Computed values

With r2SCAN meta-GGA, we obtain for Ba3Sc2Cu2O5S2 (space group I4/mmm) a length of lattice vector a of 4.137 Å, a c lattice constant of 27.25 Å, a ρ of 5.505 g/cm3, a mean distance to the closest neighbouring atom of 2.309 Å, a minimum first-shell coordination distance d$_{min}$ of Sc of 1.983 Å and a longest Sc bond length in the first coordination shell of 2.088 Å. Experimentally, it has a = 4.145, c = 27.124 Å (synchrotron powder XRD).
Calculations on ordered Sn$_{0.5}$Ge$_{0.5}$Se$_{0.5}$Te$_{0.5}$ (space group P4mm, no. 99) with GGA-PBEsol yield a length of lattice vector a of 4.193 Å, a c lattice constant of 6.165 Å, a ρ of 6.096 g/cm3, a mean distance to the closest neighbouring atom of 2.771 Å, a minimum first-shell coordination distance d$_{min}$ of Ge of 2.562 Å and a longest Ge bond length in the first coordination shell of 2.562 Å.